Calculated properties

Task: estimate the DFT (r2SCAN) result for RbHgP (P4/nmm).
Answer: formation energy from the elements -0.21 eV atom⁻¹

Task: estimate the PET-OMat-S (machine-learned potential) result for LaCu3Ge (Cm).
Answer: bulk modulus B 91 GPa

Q: What does vdW-DF-cx give for boron nitride (BN) (P-6m2)?
A: The mean atomic volume is 8.6 Å³ per atom.
In experiments on BN (F-43m), the volume is 5.91 Å³/atom (diffraction).

Q: What does optPBE-vdW give for ScPtSn (P6_3mc)?
A: The calculated E_gap is 0.00 eV.

Q: What does MACE-MPA-0 (machine-learned potential) give for Ir2AgAuSn8 (I4/mmm) (+4.5% shear strain between [001] and [100]) (remark: without LO-TO splitting)?
A: The ω_max(Γ) is 145 1/cm.

Q: What does hybrid DFT (HSE06) give for Y3SbSe2 (Immm) (on the lattice of Y3SbTe2)?
A: The electronic DOS in a window of about ±0.2 eV centered on the Fermi energy is 0.444 states/eV per atom.

Q: What does DFT (PBEsol) give for AlSc3Ru2 (P4/mmm)?
A: The electrical resistivity at 300 K is 9.6 μΩ-cm.

Task: estimate the HSE03 result for Mn2FeSn (F-43m) (remark: without LO-TO splitting).
Answer: ω_max(Γ) 198 1/cm

Task: estimate the hybrid DFT (HSE06) result for TiPdCu (I4mm).
Answer: calculated E_gap 0.00 eV

Task: estimate the HISS result for Ca4ZnO5 (I4) (remark: doubtful).
Answer: hole effective mass m_h* harmonically averaged over directions 2.244 mₑ

Q: What does hybrid DFT (HSE06) give for AgCu2PS4 (I-42m)?
A: The calculated smallest direct gap is 2.542 eV.

Task: estimate the DFT (PBEsol) result for HfNbMo6 (P4/mmm).
Answer: bulk modulus B 241 GPa

Task: estimate the SCAN result for Al3PAs2 (P3m1) (remark: doubtful: it includes the strain energy of another functional's geometry).
Answer: formation energy from the elements -0.65 eV atom⁻¹

Q: What does HISS+SOC give for Sb6S3Se2Te4 (Cm) (at 4.5 GPa)?
A: The calculated E_gap is 0.00 eV.

Task: estimate the SCAN0 result for rhombohedral BTO (at 15 GPa).
Answer: calculated E_gap 4.48 eV
Experimentally, BaTiO3 (tetragonal, P4mm) at ambient pressure has a band gap of 3.3 eV.

Task: estimate the rev-vdW-DF2 result for germanium monosulfide (GeS) (P3m1) (-1% biaxial strain in the (0001) plane).
Answer: E(ε) − E(0) 1.153 meV per atom and average in-plane stress (tensile positive) -0.806 GPa

Task: estimate the DFT (PBEsol) result for Sr2CuAl (R3m).
Answer: mean atomic volume 32.8 Å³ per atom

Q: What does DFT (LDA) give for MgHgCdS3 (Imm2)?
A: The electron band mass is 0.12 mₑ.

Q: What does DFT (r2SCAN) give for La2GaGe (Fm-3m)?
A: The formation energy from the elements is -0.67 eV atom⁻¹.

Task: estimate the rMS-RPBEl result for Cr6ZnSi (P4/mmm) (remark: doubtful).
Answer: formation energy from the elements 0.01 eV atom⁻¹

Task: estimate the rVV10 result for AgAsCO (P21/m).
Answer: calculated smallest direct gap 1.491 eV

Q: What does B1WC give for MgZnSe2 (P3m1) (-3% uniaxial strain along [0001])?
A: The calculated E_gap is 2.51 eV.

Task: estimate the PBEsol+U result for LaLuCu2O2Te2 (P4mm).
Answer: calculated E_gap 1.26 eV

Task: estimate the DFT (PBEsol) result for ScRhTe (F-43m) (remark: without LO-TO splitting).
Answer: ω_max(Γ) 226 1/cm

Q: What does G0W0+BSE give for lithium gallium sulfide (LiGaS2) (I-42d)?
A: The real part of the complex refractive index at 589 nm with excitonic effects is 2.271.

Q: What does DFT (PBEsol) give for Ac4N2O3 (C2/m)?
A: The calculated E_gap is 1.44 eV.

Task: estimate the SCAN+rVV10 result for AlSiP (R3m).
Answer: formation energy from the elements -0.43 eV atom⁻¹

Task: estimate the DFT (r2SCAN) result for Lu2RuNi3 (R-3m) (-1.2% biaxial strain in the (10-10) plane) (remark: without LO-TO splitting).
Answer: ω_max(Γ) 294 1/cm

Task: estimate the hybrid DFT (HSE06) result for HfTi2Te3H6 (Cm).
Answer: calculated E_gap 0.35 eV

Task: estimate the r2SCAN-L result for Fe7Al2 (P-3m1).
Answer: formation energy from the elements -0.20 eV atom⁻¹

Task: estimate the HSEsol result for Au5Ag (P-62m).
Answer: electronic DOS in a window of about ±0.2 eV centered on the Fermi energy 0.242 states/eV per atom

Q: What does Stillinger-Weber (force field) give for ordered Cd0.2Hg0.8Se0.6Te0.4 (Imm2) (+1.6% biaxial strain in the (001) plane)?
A: The mean atomic volume is 30.7 Å³ per atom.